DFT results

RPBE run on YbC6 [P63/mmc] finished: density of states within about 0.4 eV of the Fermi level = 0.208 states/eV per atom
GGA-PBE run on zirconium titanate [I-4m2] finished: volume = 13.2 Å³/atom
PBE+D3(BJ) run on TaMoS2Se2 [P3m1], P substituting for S (next to 3 Mo), under -1.5% of biaxial strain in the (0001) plane, 1 in 8 (remark: doubtful) finished: density of states within about 0.4 eV of the Fermi level = 0.477 states/eV per atom
PBE+D3(BJ) run on NbW2MoS8 [P-6m2], neutral V_S defect (site 3 of 4), 36-atom cell finished: density of states within about 0.4 eV of the Fermi level = 0.208 states/eV per atom
GGA-PBEsol run on B20 iron monosilicide, (001) surface plane, 13.3 Å film (remark: doubtful) finished: mean distance to the nearest neighbour = 2.267 Å, distance between the film's outermost nuclei = 11.73 Å, shortest distance between two atoms = 2.249 Å
BLYP+D3 run on orthorhombic zinc monoarsenide, (010) surface plane, 11.0 Å film finished: surface energy = 0.91 J/m2
SevenNet-0 (machine-learned potential) run on Ba3SrBiSb [Imm2] finished: formation energy = -0.92 eV/atom
HSE06@PBE run on GaAlN2 [P4/mmm], (110) surface plane, 6.2 Å film finished: ionization potential = 5.03 eV
GGA-PBE run on strontium iodide [Pnma], (100) surface plane, 18.9 Å film finished: electron affinity = 2.42 eV
revPBE run on PdAg3 [I4/mmm], (100) surface plane, 10.3 Å film finished: work function = 4.32 eV
PBE+D3(BJ) run on Mo4Se5Te3 [P3m1], As_Se defect (site 2 of 5), 1 in 15 finished: lattice constant a = 3.361 Å, lattice constant c = 25.90 Å, mean distance from the doped site to its 3 nearest neighbours = 2.529 Å, change in volume per atom = -0.762 %
GGA-PBE run on rutile titanium dioxide, (110) surface plane, 9.9 Å film finished: electron affinity = 5.99 eV [measured: TiO2 (rutile, P42/mnm): electron affinity = 3.9 eV (approximate)]
GGA-PBE run on HgZn4Te5 [Cm], neutral Hg_Zn defect (site 1 of 4), 30-atom cell (remark: doubtful) finished: computed widest gap near the Fermi level = 0.258 eV
r²SCAN run on InI, (010) film, about 12 Å thick, with Tl for the outermost In finished: electron affinity = 2.64 eV
BLYP run on CoAg [R-3m] finished: density of states within about 0.2 eV of the Fermi level = 1.077 states/eV per atom, mean Fermi velocity = 3.309 10⁵ m/s, spin polarisation near the Fermi level = -73.63 %, largest spin moment on one atom = 1.696 μB
GGA-PBE run on yttrium niobate [P21], neutral V_O defect (site 1 of 4), 24-atom cell finished: computed widest gap near the Fermi level = 2.614 eV, computed gap between filled and empty levels = 0.169 eV [measured: undoped YNbO4 (monoclinic fergusonite, C2/c): band gap = 4.55 eV (powder, UV-vis diffuse reflectance)]